| formula | space group | case | method | result | lab value |
|---|---|---|---|---|---|
| trigonal SnGe₇ | No. 156 | - | DFT (PBEsol) | a-axis lattice constant 4.089 Å; length of lattice vector c 13.44 Å; density 5.353 g cm⁻³; mean nearest-neighbour distance 2.481 Å | - |
| LaLuO3 | P21/m | +1% biaxial strain in the (001) plane | DFT (PBEsol) | a-axis lattice constant 5.807 Å; b lattice parameter 3.747 Å; length of lattice vector c 6.479 Å; density 8.527 g cm⁻³; mean nearest-neighbour distance 2.217 Å; shortest O–neighbor distance in the first coordination shell 2.159 Å | - |
| Mo2Ru3 | R-3m | +1% biaxial strain in the (10-10) plane | DFT (PBE) | a-axis lattice constant 2.734 Å; length of lattice vector c 33.99 Å; density 11.10 g cm⁻³; mean nearest-neighbour distance 2.734 Å; shortest Ru–neighbor distance in the first coordination shell 2.734 Å; maximum first-shell Ru–neighbour separation r_max 2.780 Å | - |
| cubic ZrO2 | Fm-3m | at 6 GPa | DFT (PBE) | a-axis lattice constant 5.077 Å; density 6.254 g cm⁻³; mean nearest-neighbour distance 2.198 Å; shortest Zr–neighbor distance in the first coordination shell 2.198 Å; maximum first-shell Zr–neighbour separation r_max 2.198 Å; ΔV/V -2.389 % | ZrO2 (cubic, Fm-3m) at ambient pressure: density 5.89 g/cm³ (single crystal, synthetic gem cubic zirconia); ZrO2 (fluorite, Fm-3m) at ambient pressure: a = 5.08 Å |
| TiSnS₄ | - | two-dimensional crystal | DFT (PBE) | a-axis lattice constant 3.549 Å; b lattice parameter 6.300 Å; mean nearest-neighbour distance 2.485 Å; thickness d from the bottommost to the topmost atom 2.905 Å; shortest Ti–neighbor distance in the first coordination shell 2.454 Å; maximum first-shell Ti–neighbour separation r_max 2.498 Å | - |
| orthorhombic Ca₃NAs | - | (010) plane strained biaxially by +1.5% | DFT (PBEsol) | a-axis lattice constant 6.746 Å; b lattice parameter 9.376 Å; length of lattice vector c 6.745 Å; density 3.256 g cm⁻³; mean nearest-neighbour distance 2.522 Å; shortest Ca–neighbor distance in the first coordination shell 2.363 Å | Ca3NAs (Pnma): a = 6.72, b = 9.534, c = 6.725 Å (diffraction, on the paper's own axes) |
| hexagonal Ti₂AlN | No. 194 | (0001) plane strained biaxially by -0.8% | DFT (PBE) | a-axis lattice constant 2.971 Å; length of lattice vector c 13.71 Å; density 4.335 g cm⁻³; mean nearest-neighbour distance 2.266 Å; shortest N–neighbor distance in the first coordination shell 2.077 Å; maximum first-shell N–neighbour separation r_max 2.077 Å | unstrained Ti2AlN (P63/mmc): a = 2.999, c = 13.65 Å; unstrained Ti2AlN (hexagonal H phase, P63/mmc): density 4.3 g/cm³ (calculated from lattice parameters) |
| rhombohedral Be₃Cd₂Zn₂Se₇ | No. 160 | - | DFT (PBEsol) | a-axis lattice constant 3.904 Å; length of lattice vector c 68.44 Å; density 5.158 g cm⁻³; mean nearest-neighbour distance 2.331 Å | - |
| rhombohedral Fe₃TeO₆ | No. 146 | under uniaxial strain of +0.75% in the [0001] direction | DFT (PBE) | a-axis lattice constant 5.279 Å; length of lattice vector c 14.14 Å; density 5.711 g cm⁻³; mean nearest-neighbour distance 2.009 Å; shortest Fe–neighbor distance in the first coordination shell 1.963 Å; maximum first-shell Fe–neighbour separation r_max 2.158 Å | - |
| monoclinic TiTaMo₄ | No. 10 | (001) plane strained biaxially by -0.75% | DFT (r2SCAN) | a-axis lattice constant 2.786 Å; b lattice parameter 4.420 Å; length of lattice vector c 7.771 Å; density 10.63 g cm⁻³; mean nearest-neighbour distance 2.707 Å; shortest Ti–neighbor distance in the first coordination shell 2.731 Å | - |
| rhombohedral Co₃NiSi₈ | No. 166 | - | DFT (PBE) | a-axis lattice constant 3.794 Å; length of lattice vector c 37.26 Å; density 4.936 g cm⁻³; mean nearest-neighbour distance 2.303 Å; shortest Ni–neighbor distance in the first coordination shell 2.337 Å; maximum first-shell Ni–neighbour separation r_max 2.384 Å | - |
| orthorhombic TiWO₅ | No. 31 | P = 10 GPa | DFT (r2SCAN) | a-axis lattice constant 3.728 Å; b lattice parameter 3.801 Å; length of lattice vector c 12.28 Å; density 5.949 g cm⁻³; mean nearest-neighbour distance 1.788 Å; shortest Ti–neighbor distance in the first coordination shell 1.696 Å | - |
| trigonal W₃SnSSe₇ | No. 156 | (0001) plane strained biaxially by -2.4% | PBE+D3(BJ) | a-axis lattice constant 3.223 Å; length of lattice vector c 26.99 Å; density 8.584 g cm⁻³; mean nearest-neighbour distance 2.630 Å; shortest Sn–neighbor distance in the first coordination shell 3.013 Å; maximum first-shell Sn–neighbour separation r_max 3.029 Å | - |
| monoclinic Pd₂GeBi | No. 8 | - | DFT (PBE) | a-axis lattice constant 7.059 Å; b lattice parameter 8.517 Å; length of lattice vector c 5.431 Å; density 10.55 g cm⁻³; mean nearest-neighbour distance 2.718 Å; lattice parameter β (conventional cell) 107.5 deg | - |
| hexagonal Ba₃NBi | No. 194 | - | DFT (PBE) | a-axis lattice constant 7.765 Å; length of lattice vector c 6.800 Å; density 5.939 g cm⁻³; mean nearest-neighbour distance 2.952 Å | a = 7.611, c = 6.679 Å (2H, BaNiO3 type) |
| orthorhombic TiMo | No. 65 | P = 8 GPa | DFT (PBE) | a-axis lattice constant 3.127 Å; b lattice parameter 4.606 Å; length of lattice vector c 4.246 Å; density 7.810 g cm⁻³; mean nearest-neighbour distance 2.636 Å; shortest Ti–neighbor distance in the first coordination shell 2.636 Å | - |
| Li2CuFeF7 | Imma | - | PBE+U | a-axis lattice constant 7.320 Å; b lattice parameter 10.40 Å; length of lattice vector c 7.015 Å | - |
| 14H-SiC | - | under uniaxial strain of -0.8% in the [11̄00] direction | DFT (r2SCAN) | a-axis lattice constant 3.061 Å; length of lattice vector c 35.25 Å; density 3.243 g cm⁻³; mean nearest-neighbour distance 1.876 Å; shortest C–neighbor distance in the first coordination shell 1.876 Å; maximum first-shell C–neighbour separation r_max 1.892 Å | unstrained SiC (P3m1): a = 3.08, c = 35.277 Å (diffraction); unstrained SiC (phase not stated): density 3200 kg/m³ (filament) |
| tetragonal MnFeNi₆ | No. 123 | (001) plane strained biaxially by -0.5% | DFT (PBEsol) | a-axis lattice constant 3.483 Å; length of lattice vector c 7.046 Å; density 8.996 g cm⁻³; mean nearest-neighbour distance 2.459 Å; shortest Mn–neighbor distance in the first coordination shell 2.463 Å; maximum first-shell Mn–neighbour separation r_max 2.496 Å | - |
| V3C2F | P-4m2 | -1.2% biaxial strain in the (001) plane | DFT (PBE) | a-axis lattice constant 2.744 Å; length of lattice vector c 8.156 Å; density 5.295 g cm⁻³; mean nearest-neighbour distance 2.098 Å; shortest V–neighbor distance in the first coordination shell 2.057 Å; maximum first-shell V–neighbour separation r_max 2.216 Å | - |
| orthorhombic CdCr₂O₅ | No. 63 | - | PBE+U | a-axis lattice constant 3.651 Å; b lattice parameter 10.21 Å; length of lattice vector c 10.63 Å | - |
| orthorhombic Mn₂FeNi₃ | No. 47 | under uniaxial strain of -2% in the [100] direction | DFT (PBEsol) | a-axis lattice constant 2.383 Å; b lattice parameter 3.603 Å; length of lattice vector c 7.290 Å; density 9.067 g cm⁻³; mean nearest-neighbour distance 2.383 Å; shortest Fe–neighbor distance in the first coordination shell 2.383 Å | - |
| orthorhombic ErNiGe | No. 62 | - | DFT (PBE) | a-axis lattice constant 6.842 Å; b lattice parameter 4.210 Å; length of lattice vector c 7.230 Å | - |
| tetragonal TiFeCoPt | No. 99 | under uniaxial strain of +3% in the [110] direction | DFT (PBE) | a-axis lattice constant 3.186 Å; length of lattice vector c 5.453 Å; density 10.73 g cm⁻³; mean nearest-neighbour distance 2.514 Å; shortest Ti–neighbor distance in the first coordination shell 2.514 Å; maximum first-shell Ti–neighbour separation r_max 2.704 Å | - |
| orthorhombic BaAg₂TiSe₄ | No. 23 | (001) plane strained biaxially by -1% | DFT (PBEsol) | a-axis lattice constant 6.548 Å; b lattice parameter 7.413 Å; length of lattice vector c 8.478 Å; density 5.785 g cm⁻³; mean nearest-neighbour distance 2.547 Å; shortest Se–neighbor distance in the first coordination shell 2.397 Å | - |
| monoclinic Cd₂SSe | No. 12 | (100) plane strained biaxially by +0.75% | DFT (PBE) | a-axis lattice constant 13.13 Å; b lattice parameter 3.996 Å; length of lattice vector c 6.982 Å; density 6.201 g cm⁻³; mean nearest-neighbour distance 2.683 Å; shortest Cd–neighbor distance in the first coordination shell 2.677 Å | - |
| tetragonal IrCoNiSi₆ | No. 107 | P = 3 GPa | DFT (PBE) | a-axis lattice constant 3.837 Å; length of lattice vector c 16.70 Å; density 6.460 g cm⁻³; mean nearest-neighbour distance 2.338 Å; shortest Ir–neighbor distance in the first coordination shell 2.437 Å; maximum first-shell Ir–neighbour separation r_max 2.468 Å | - |
| orthorhombic NaFeMnO₄ | No. 74 | - | DFT (PBE) | a-axis lattice constant 5.934 Å; b lattice parameter 6.115 Å; length of lattice vector c 8.779 Å; density 4.123 g cm⁻³; mean nearest-neighbour distance 1.977 Å; shortest Na–neighbor distance in the first coordination shell 2.151 Å | - |
| chalcopyrite AgGaS₂ | - | - | DFT (LDA) | a-axis lattice constant 5.590 Å; length of lattice vector c 10.50 Å; density 4.893 g cm⁻³; mean nearest-neighbour distance 2.331 Å; shortest Ga–neighbor distance in the first coordination shell 2.287 Å; maximum first-shell Ga–neighbour separation r_max 2.287 Å | a = 5.755, c = 10.28 Å (chalcopyrite, 298 K), density 4.72 g/cm³ (chalcopyrite, X-ray) |
| tetragonal K₃MgNi₂F₉ | No. 123 | - | PBE+U | a-axis lattice constant 4.063 Å; length of lattice vector c 12.17 Å | - |
| CdHg3Zn2Te6 | P3m1 | - | DFT (r2SCAN) | a-axis lattice constant 4.527 Å; length of lattice vector c 22.43 Å; density 6.720 g cm⁻³; mean nearest-neighbour distance 2.750 Å | - |
| tetragonal CdZn₄Se₅ | No. 119 | under uniaxial strain of -3% in the [001] direction | DFT (PBE) | a-axis lattice constant 4.160 Å; length of lattice vector c 28.41 Å; density 5.195 g cm⁻³; mean nearest-neighbour distance 2.503 Å; shortest Zn–neighbor distance in the first coordination shell 2.483 Å; maximum first-shell Zn–neighbour separation r_max 2.490 Å | - |